## Y5Pb3 (P63/mcm)
HSE06, corrected for spin-orbit coupling results
formation energy: -0.76 eV/atom
experimental value: formation enthalpy = -518.4 kJ/mol (high-temperature direct synthesis calorimetry)

## rock-salt NaF (Fm-3m)
PBE results
volume: 13.0 Å³/atom
experimental value: volume = 12.49 Å³/atom (341 K, diffraction)

## ZrGeTe₄ (Cmc2₁)
PBEsol results
lattice constant a: 3.957 Å
lattice constant b: 15.936 Å
experimental value: a = 3.979, b = 15.93, c = 10.996 Å (150 K, diffraction, on the paper's own axes)

## CoCr₂O₄ spinel
RPBE results
remark: of the electrons alone, at long wavelengths
refractive index: 3.21
birefringence: 0.000

## M'-YTaO4 (P2/c), on the r2SCAN structure
PBEsol-1/2 results
theoretical least direct gap: 6.27 eV
experimental value: YTaO4 (C2/c): band gap = 5.0 eV (transmittance)

## Re3B (Cmcm)
revTPSS results
remark: from a calculation that gave no moduli
elastic constant C11: 636 GPa
elastic constant C12: 288 GPa
elastic constant C13: 279 GPa
elastic constant C33: 612 GPa
elastic constant C44: -30.2 GPa
elastic constant C66: 254 GPa

## 211 MAX phase Nb₂AlC
SCAN results
remark: without LO-TO splitting
highest zone-center phonon frequency: 638 cm-1

## CaTi2O4-type MgCr₂O₄
LAK results
elastic constant C33: 381 GPa
elastic constant C44: 136 GPa
elastic constant C66: 103 GPa

## Bi₆Cu₃S₁₀I (Pnma), r2SCAN-optimized structure
r2SCAN with independent particles and HSE06's gap, where absorption reaches 1 per μm results
theoretical optical gap: 1.53 eV

## delta-AlO(OH) (Pmn2₁)
revPBE results
lattice constant a: 2.877 Å
lattice constant b: 4.313 Å
lattice constant c: 4.818 Å
experimental value: a = 2.832, b = 4.224, c = 4.713 Å (diffraction, on the paper's own axes)

## DyAs (Fm-3m)
HSE06 results
volume: 24.4 Å³/atom
experimental value: volume = 24.14 Å³/atom (diffraction)

## Ca₂MgSi₂O₇ (P-42₁m)
revPBE results
remark: of the electrons alone, at long wavelengths
refractive index: 1.69
birefringence: 0.0138
experimental value: refractive index = 1.63 (akermanite, at 589 nm, single value for birefringent crystal), size of the birefringence = 0.007 (akermanite, at 589 nm)

## Cs₂AgF₄ (Cmce)
LDA results
spin moment of Ag: 0.00 μB

## antifluorite K2Se (Fm-3m)
vdW-DF-cx results
formation energy: -1.12 eV/atom
experimental value: formation enthalpy = -375 kJ/mol (cubic)

## Ni2MnIn (Fm-3m)
AM05 results
net magnetic moment: 1.04 μB/atom
experimental value: saturation moment per atom = 1.028 μB (5 K, SQUID magnetometry)

## Be₃Al₂Si₆O₁₈ beryl
PBE+D3 results
volume: 11.8 Å³/atom
experimental value: volume = 11.63 Å³/atom (diffraction)

## spodumene (LiAlSi₂O₆)
optB86b-vdW results
bulk modulus: 139 GPa
experimental value: bulk modulus = 145 GPa (resonant ultrasound spectroscopy)

## siderite (FeCO₃) (R-3c)
HSEsol results
remark: of the electrons alone, at long wavelengths
refractive index: 1.81
birefringence: 0.225
experimental value: refractive index = 1.789 (calcite type, geometric mean of ordinary (twice) and extraordinary indices), size of the birefringence = 0.242 (siderite, at 589 nm)

## kagome Fe₃Sn₂ (R-3m)
r2SCAN+rVV10 results
lattice constant a: 5.315 Å
lattice constant c: 19.768 Å
experimental value: a = 5.34, c = 19.8 Å

## Ba₃Ho₂P₄S₁₆ (Pbcn)
LDA results
formation energy: -1.25 eV/atom

## rutile NiF₂ (P4₂/mnm)
HSEsol results
bulk modulus: 131 GPa
experimental value: bulk modulus = 120.71 GPa (rutile, 300 K, adiabatic, Hill average from single-crystal elastic constants, ultrasonic pulse)

## paraelectric CsH₂PO₄
LDA results
isotropic shear modulus: 13.3 GPa
isotropic Young's modulus: 35.0 GPa
isotropic Poisson's ratio: 0.317
elastic constant C11: 139 GPa
elastic constant C12: 16.7 GPa
elastic constant C13: 15.3 GPa

## 1T-ZrS₂
B3LYP results
remark: it relaxed far from the starting structure; the highest polar mode's
TO phonon at Γ: 333 cm⁻¹

## CsOs₂O₆ (Fd-3m)
BLYP results
lattice constant a: 10.353 Å
experimental value: a = 10.149 Å (β-pyrochlore)

## EuB₆ (Pm-3m)
HSE06 results
theoretical band gap: 0.00 eV

## Na3Li(SO4)2·6H2O (R3c)
rVV10 results
elastic constant C33: 60.4 GPa
elastic constant C44: 14.8 GPa
elastic constant C66: 17.6 GPa

## YNiGe₃ (Cmmm)
RPBE results
lattice constant a: 4.155 Å
lattice constant b: 21.856 Å
lattice constant c: 4.137 Å
experimental value: a = 4.054, b = 21.52, c = 4.062 Å (orthorhombic SmNiGe3-type, 300 K, Cmmm setting, powder x-ray diffraction with Si reference, on the paper's own axes)

## pyrite-type MnS₂
SCAN results
bulk modulus: 72 GPa
experimental value: bulk modulus = 76 GPa (hauerite, static compression)

## MgO (Fm-3m)
PBEsol results
isotropic shear modulus: 126 GPa
isotropic Young's modulus: 298 GPa
isotropic Poisson's ratio: 0.185
elastic constant C11: 293 GPa
elastic constant C12: 89.9 GPa
elastic constant C13: 89.9 GPa
experimental value: shear modulus = 128 GPa, Young's modulus = 300 GPa (rock-salt), Poisson's ratio = 0.18 (295 K, Voigt-Reuss-Hill average of measured elastic constants), C11 = 294 GPa (periclase, single crystal, 298 K), C12 = 91 GPa (rock-salt)

## chalcopyrite CuAlSe₂, r2SCAN-optimized structure
DD-r2SCANH with spin-orbit coupling results
theoretical band gap: 2.48 eV
experimental value: band gap = 2.6 eV

## Ba8Sn4S15 (Pca21), on the r2SCAN+rVV10 structure
B3LYP results
theoretical band gap: 3.24 eV
experimental value: band gap = 2.31 eV (orthorhombic)

## rock-salt CaTe (Fm-3m)
vdW-DF2 results
elastic constant C33: 76.3 GPa
elastic constant C44: 19.6 GPa
elastic constant C66: 19.6 GPa